HSE06 run on AgCrSe3Sr in P21/m finished: calculated largest spacing between adjacent energy levels near the Fermi level = 0.920 eV, calculated energy gap between occupied and unoccupied states = 0.920 eV, highest spin moment of any atom = 3.204 Bohr magnetons
HSE06 run on Ag2HgSiSSe3 in Cm finished: calculated largest spacing between adjacent energy levels near the Fermi level = 1.018 eV, calculated energy gap between occupied and unoccupied states = 1.018 eV
HSE12s run on NbTaW6 in Pmmm finished: D(E) averaged from about 0.4 eV below to about 0.4 eV above E_F = 0.352 states/eV per atom
r²SCAN+rVV10 run on Co4InPb3Sn4 in Amm2 finished: ΔE_f = 0.18 eV atom⁻¹
r2SCAN run on CrV in Imma, (110) facet, 9.4 Å film finished: ⟨d_NN⟩ = 2.362 Å, slab thickness d between the centres of the outermost atoms = 7.944 Å, minimum nearest-neighbour distance = 2.278 Å
LDA run on N5Nb4 in I4/m, (110) facet, 9.7 Å film (remark: doubtful: it includes the strain energy of another functional's geometry) finished: surface energy σ = 2.72 J m⁻²
r2SCAN run on As2BaNiV in I-4m2, (100) facet, 5.9 Å film (remark: doubtful) finished: surface energy σ = 1.18 J m⁻²
PBEsol run on Ba3Sr in Cmcm, (001) facet, 3.4 Å film finished: workfunction = 2.35 eV
PET-OMat-S (machine-learned potential) run on B2Co3Lu in P6/mmm, substitutional Sc impurity at the Lu site (Sc_Lu), 1 in 6 finished: substitution energy = -0.01 eV
MS1 run on β-nickel oxalate, substitutional Pt impurity at the Ni site (Pt_Ni), 1 in 4 (remark: not the ground state) finished: total spin magnetic moment of the cell = 6 Bohr magnetons, highest spin moment of any atom = 1.738 Bohr magnetons
r²SCAN+SOC run on Cu5Ge in C2/m, (100) facet, 3.8 Å film (remark: doubtful: it includes the strain energy of another functional's geometry) finished: surface energy σ = 1.66 J m⁻²
BEEF-vdW run on MoNb2W in P4/mmm, (110) facet, 9.0 Å film (remark: doubtful: it includes the strain energy of another functional's geometry) finished: surface energy σ = 2.76 J m⁻²
HSE06 run on AsCs4P5 in Cm finished: ΔE_f = -0.50 eV atom⁻¹
PBEsol run on AuMgPtSc in F-43m, (110) facet, 11.5 Å film finished: workfunction = 3.95 eV
HSE06+D3(BJ) run on HfSeTe2 in Pm finished: enthalpy of mixing ΔH_mix from the P-1 end members HfTe3 and HfSe3 = 25.74 meV/atom
PET-OMat-S (machine-learned potential) run on B1 yttrium antimonide finished: B_0 = 60 GPa; vs measured: bulk modulus = 58 GPa
PBEsol run on CdCu2S3SeSi in Cm finished: directionally averaged hole effective mass (harmonic mean) = 0.412 m_e, Hill shear modulus = 29.36 GPa, Young's modulus E in the Hill approximation = 78.62 GPa, polycrystalline Poisson's ratio ν (Hill average) = 0.339, polycrystalline P-wave velocity = 5.043 km/s
HSE06 run on GaAl3N2Sb2 in Cmm2, Se substituting for Sb, 1 in 8 finished: substitution energy = -1.01 eV
PBEsol run on H6Rb3Rh in Fm-3m finished: lowest zone-centre optic mode frequency (negative when imaginary) = 77.92 cm-1
PBEsol run on In5Te2Se2S in R3m, (11-20) surface, 6.2 Å film finished: workfunction = 4.55 eV
PBEsol run on Ag6GaZn in P4/mmm, substitutional Cd impurity at the Ga site (Cd_Ga), 1 in 4 finished: D(E) averaged from about 0.4 eV below to about 0.4 eV above E_F = 0.293 states/eV per atom
r2SCAN run on Ga4Al4N7P in Cm, neutral Ga vacancy (site 2 of 4), 32-atom cell (remark: doubtful: the moment doesn't fit the electron count, so bands are partly filled on this k-mesh) finished: total spin magnetic moment of the cell = 2 Bohr magnetons, highest spin moment of any atom = 0.524 Bohr magnetons
HSE06 run on CdSb2 in P-3m1, (0001) facet, 21.9 Å film finished: calculated VBM–CBM gap = 0.00 eV
PET-OMAD-S (machine-learned potential) run on AsLiSr in Pnma finished: average volume per atom = 22.5 Å3/atom; vs measured: volume = 23.13 Å³/atom (295 K, diffraction)
PET-MAD-S 1.6 (machine-learned potential) run on Bi3S6Sb in Cmc21 (remark: without LO-TO splitting) finished: highest phonon wavenumber at q = 0 (without LO–TO splitting) = 320 cm-1
r2SCAN run on B2Pt5 in C2/c finished: minimum nearest-neighbour distance = 2.098 Å
r2SCAN run on Co5Ni6Pt in Pm finished: net magnetic moment μ = 1.17 μB/atom
r²SCAN+D3(BJ)-ATM run on Al2As2Sr in P63/mmc, (11-20) facet, 8.0 Å film finished: ionisation energy = 3.58 eV
r²SCAN+rVV10 run on AgCo4Nb in F-43m, neutral interstitial H atom (H_i), 24-atom cell, from the pure elements finished: formation energy E_f = 0.44 eV
WC run on Ag3Au2In2 in C2/m, (100) facet, 9.6 Å film (remark: doubtful: it includes the strain energy of another functional's geometry) finished: surface energy σ = 0.90 J m⁻²
SevenNet-0 (machine-learned potential) run on InMn in P4/mmm finished: Hill shear modulus = 30.98 GPa, Young's modulus E in the Hill approximation = 82.40 GPa, C11 = 105.2 GPa, C12 = 51.59 GPa, C13 = 80.05 GPa, C33 = 113.9 GPa
PBEsol run on CoPt3, (111)-oriented slab, about 11 Å thick, with Ti for the outermost Co finished: net magnetic moment μ = 0.43 μB/atom